DFT results

Q: What does CHGNet 0.3.0 (machine-learned potential) give for bcc elemental ruthenium (remark: doubtful: the cell is unstable against strain in DFT)?
A: The C11 is 216.4 GPa, the C12 is 242.9 GPa and the C44 is -16.31 GPa.

Task: estimate the GFN1-xTB (tight binding) result for ordered W₀.₂₅Mo₀.₇₅S₂ [Cm, No. 8] (+1% strain applied along the [001] axis) (remark: doubtful: it relaxed to a cell whose proportions differ from the given one's by over 8%).
Answer: elastic strain energy 0.807 meV/atom and stress along the uniaxial loading direction (positive for tension) 1.470 GPa

Task: estimate the WC result for ordered Hf₀.₅Zr₀.₅GeO₄ [I4̄, No. 82] (at 10 GPa).
Answer: calculated band gap 4.01 eV

Q: What does DFT-PBE give for Fe₆TeSe₅ [R3, No. 146] (at 4 GPa)?
A: The magnetic moment per atom is 0.00 Bohr magnetons per atom.

Q: What does DFT-PBEsol give for Zn₃SSe₂ [Cmc2₁, No. 36] (biaxial ε_∥ = -4.5%, (100) plane)?
A: The electron effective mass is 0.13 m_0.

Task: estimate the DFT-PBE result for ordered BaTe₀.₂₅Se₀.₇₅ [Pm3̄m, No. 221].
Answer: mass density 4.886 g/cc, mean nearest-neighbour distance 3.386 Å, a 6.772 Å and Te-site bond length averaged over the 6 nearest neighbours 3.386 Å

Task: estimate the SevenNet-l3i5 (machine-learned potential) result for Y₂CuO₄ [I4/mmm, No. 139].
Answer: volume per atom 12.7 Å^3/atom

Q: What does MACE-MPA-0 (machine-learned potential) give for ZrSe₂ (zirconium(IV) selenide) [I4₁/amd, No. 141]?
A: The volume per atom is 27.6 Å^3/atom.

Q: What does DFT-PBE give for ordered Cd₀.₂₅Mg₀.₂₅Hg₀.₅S₀.₂₅Te₀.₇₅ [Pmm2, No. 25]?
A: The mass density is 5.996 g/cc and the mean nearest-neighbour distance is 2.717 Å.

Task: estimate the DFT-PBE result for Ta2O5 [Pmmn].
Answer: relative total energy (Cm phase taken as zero) -57.35 meV/atom

Q: What does optB88-vdW give for NbNiSi₄ [F222, No. 22]?
A: The volume per atom is 14.3 Å^3/atom.

In experiments on BP (zinc blende, F-43m), the bulk modulus is 173 GPa (elastic measurements).
Task: estimate the r2SCAN+rVV10 result for BP (boron monophosphide) [P6̄m2, No. 187].
Answer: B_0 71 GPa

Q: What does DFT-PBEsol give for ordered Sc₀.₂₅Ga₀.₂₅Al₀.₅N [P4̄2m, No. 111]?
A: The heat of formation is -1.26 eV per atom.

Task: estimate the DFT (LDA) result for ordered In₀.₅Ga₀.₅Se₀.₅Te₀.₅ [R3m, No. 160] (+3% biaxial strain in (0001), no Poisson relaxation).
Answer: lowest zone-center optical phonon frequency (negative if imaginary) 41.11 1/cm

Q: What does hybrid DFT (HSE06) give for Ca3PI3 [Pm-3m]?
A: The calculated band gap is 2.17 eV.

Task: estimate the hybrid DFT (HSE06) result for Pb₂HgS₃ [P3̄m1, No. 164].
Answer: calculated smallest direct gap 0.961 eV

Task: estimate the DFT-PBEsol result for CoPdSi₂ [P2₁, No. 4] (biaxial ε_∥ = +2%, (001) plane).
Answer: a 4.682 Å, b 4.704 Å, unit cell dimension c 4.499 Å, mass density 7.428 g/cc, mean nearest-neighbour distance 2.379 Å and shortest Co–neighbor distance in the first coordination shell 2.357 Å

Q: What does DFT (r2SCAN) give for ZrMo₃Se₃Te₅ [Pm, No. 6]?
A: The N(E) within ~0.4 eV of E_F is 0.426 states/eV per atom.

Task: estimate the PET-OMAD-S (machine-learned potential) result for Y3Si2I [P-3m1].
Answer: heat of formation -0.91 eV per atom

Q: What does PBE0@PBE give for α-magnesium dihydride?
A: The calculated smallest direct gap is 6.521 eV.

Task: estimate the MACE-MPA-0 (machine-learned potential) result for YAl₃InN₅ [Imm2, No. 44] (remark: without LO-TO splitting).
Answer: highest-frequency Γ mode without LO–TO splitting 670 1/cm

Q: What does optB86b-vdW give for CdTiO₂Se [P4/mmm, No. 123]?
A: The volume per atom is 15.8 Å^3/atom.

Q: What does PBEsol+D3 give for HgF₂ (mercury difluoride) [P4₂/mnm, No. 136] (remark: doubtful: it relaxed to a cell whose proportions differ from the given one's by over 8%; without LO-TO splitting)?
A: The highest-frequency Γ mode without LO–TO splitting is 458 1/cm.

Task: estimate the DFT-PBEsol result for L12 TiPt₃ (lattice parameters set to TiAl₃ values).
Answer: calculated band gap 0.00 eV